DFT results

Within HSE06, Pd2TiSb (No. 123) is found to have a mean atomic volume of 16.5 Å^3/atom.
Within PBEsol, VZr2HfN4 (No. 156) is found to have a mean atomic volume of 10.9 Å^3/atom.
Al2CrN3 (C2/m) was studied in PET-OMat-S (machine-learned potential), where its mean atomic volume equals 8.6 Å^3/atom.
Within MACE-MPA-0 (machine-learned potential), VMnIrPt (Pmmm) is found to have a mean atomic volume of 14.0 Å^3/atom.
Within HSE06, BiIn4 (No. 164) is found to have a mean atomic volume of 28.0 Å^3/atom.
Within WC, GaInCdSiO6 (No. 146) is found to have a mean atomic volume of 10.8 Å^3/atom.
Within PBEsol, SnWO5 (Cm) is found to have a mean atomic volume of 14.0 Å^3/atom.
Within LDA, hexagonal diamond Si (No. 194) is found to have a mean atomic volume of 19.8 Å^3/atom. Experiment gives Si (Fd-3m) a volume of 20.02 Å³/atom (diffraction).